Calculated properties

chalcopyrite copper gallium sulfide, uniaxial strain ε = -1% along [110] | PET-OMat-S (machine-learned potential) | energy relative to the unstrained cell: 0.503 meV/atom | uniaxial stress, positive in tension: -0.900 GPa
BaPb2O3 (Immm) | DFT (LDA) | energy of formation: -1.72 eV/atom
Pt2AuHg3 (P4/mmm), under an applied pressure of 3 GPa | HISS | density of states within about 0.2 eV of the Fermi level: 0.221 states/eV per atom
Sc2Co4BCSi2 (Amm2) | DFT-HSE06 (remark: without LO-TO splitting) | top optical phonon: 548 cm-1
Na2AsInTe4 (P2/m) | MACE-MPA-0 (machine-learned potential) (remark: without LO-TO splitting) | top optical phonon: 171 cm-1
Ta2PtAl3 (R-3m) | DFT-r2SCAN | density of states within about 0.2 eV of the Fermi level: 0.401 states/eV per atom | Drude plasma energy (mean over directions): 3.997 eV | Drude plasma energy (in the basal plane): 3.883 eV | Drude plasma energy (along c): 4.216 eV | resistivity times mean free path, ρλ (mean over directions): 16.13 10⁻¹⁶ Ω m² | resistivity times mean free path, ρλ (in the basal plane): 16.70 10⁻¹⁶ Ω m²
LaAuZn2Al (Imm2) | DFT-PBEsol | density of states within about 0.2 eV of the Fermi level: 0.614 states/eV per atom | shear modulus (Hill average): 29.79 GPa | Young's modulus (Hill average): 80.48 GPa | Drude plasma energy (mean over directions): 4.697 eV | resistivity times mean free path, ρλ (mean over directions): 12.95 10⁻¹⁶ Ω m² | Poisson's ratio (Hill average): 0.351
CuCdGaTe3 (Cm) | DFT-PBEsol | lowest optical phonon at the zone centre (negative if imaginary): 38.84 cm⁻¹
Be2CdSe3 (Cc) | DFT-HSE06 | density: 4.993 g/cm³ | mean distance to the nearest neighbour: 2.292 Å | lattice constant a: 6.672 Å | lattice constant b: 11.67 Å | lattice constant c: 6.603 Å | β of the conventional cell: 108.1 °
SrAuSb (P63/mmc) | DFT-r2SCAN | volume: 28.3 Å³/atom; vs expt.: volume 27.40 Å³/atom (diffraction)
Ga5P4As (I-4m2) | PET-OMAD-S (machine-learned potential) | elastic constant C44: 57.17 GPa | Poisson's ratio (Hill average): 0.256 | Vickers hardness (empirical estimate): 6.614 GPa | longitudinal speed of sound in a polycrystal: 5.504 km/s | transverse speed of sound in a polycrystal: 3.151 km/s | elastic Debye temperature: 380.2 K
Mg2Zn2Se3Te (Cm) | DFT-r2SCAN | volume: 26.1 Å³/atom
MgScTiCSn (Pmmm) | SOGGA | computed band gap: 0.00 eV
Ba2PbSrO4 (Cmmm) | DFT-r2SCAN | volume: 19.4 Å³/atom
Sn3GeS2Se6 (P3m1), biaxial ε_∥ = +1.6%, (0001) plane | HSE06+D3(BJ) | computed band gap: 0.72 eV
tantalum pentoxide (Ta2O5) (Cmmm), biaxial ε_∥ = +1%, (001) plane | DFT-HSE06 | computed band gap: 3.60 eV; vs expt.: unstrained Ta2O5 (phase not stated): band gap 4.0 eV (approximate)
Mg7In (P-6m2) | SCAN | computed band gap: 0.00 eV
V4FeW3 (Im-3m), [110]–[001] shear strain: +1.8% | DFT-PBEsol | lowest optical phonon at the zone centre (negative if imaginary): 138.8 cm⁻¹
Zr2V3Cr (R-3m) | DFT-HSE06 | energy of formation: 0.19 eV/atom
Ti2NbIn (Fm-3m) | PET-OMat-S (machine-learned potential) | longitudinal speed of sound in a polycrystal: 4.922 km/s | transverse speed of sound in a polycrystal: 2.249 km/s | elastic Debye temperature: 287.0 K
RbCaBr3 (Pm-3m) | DFT-PBEsol (remark: without LO-TO splitting) | top optical phonon: 214 cm-1
YLuCuO2 (I4mm) | DFT-r2SCAN | density: 7.032 g/cm³ | mean distance to the nearest neighbour: 2.399 Å | lattice constant a: 3.823 Å | lattice constant c: 11.62 Å | mean distance from the Cu site to its 22 nearest neighbours: 3.507 Å
RbMg4P2Bi (R-3m) | DFT-HSE06 | energy of formation: -0.59 eV/atom
YNaSSe (Cmmm) | MACE-MPA-0 (machine-learned potential) | bulk modulus: 52 GPa
TiMo3 (Immm) | r2SCAN+SOC | density of states within about 0.4 eV of the Fermi level: 0.662 states/eV per atom
LiMoOsGa (F-43m), constrained to the LiMoOsAl lattice | DFT-PBEsol | lowest optical phonon at the zone centre (negative if imaginary): 181.1 cm⁻¹
V2Ni (Fmmm) | DFT-HSE06 | density of states within about 0.2 eV of the Fermi level: 0.671 states/eV per atom | mean Fermi velocity: 4.538 10⁵ m/s | shear modulus (Hill average): 67.18 GPa | Young's modulus (Hill average): 182.8 GPa | Poisson's ratio (Hill average): 0.360 | longitudinal speed of sound in a polycrystal: 6.443 km/s
ZrPd2In (Fm-3m) | DFT-r2SCAN | density of states within about 0.2 eV of the Fermi level: 0.637 states/eV per atom | mean Fermi velocity: 4.358 10⁵ m/s
Zr2TeSe3Cl4 (Cm) | r2SCAN+D3(BJ) | density: 4.401 g/cm³ | mean distance to the nearest neighbour: 2.498 Å | lattice constant a: 6.503 Å | lattice constant b: 12.34 Å | lattice constant c: 7.010 Å | β of the conventional cell: 112.5 °
TaTiSi2P2 (P4mm) | vdW-DF-cx (remark: doubtful: it includes the strain energy of another functional's geometry) | energy of formation: -0.75 eV/atom
HfPbO4 (I-4m2) | SevenNet-0 (machine-learned potential) | volume: 15.4 Å³/atom
SrMgAu2Si2 (P-3m1) | r2SCAN+SOC | volume: 20.2 Å³/atom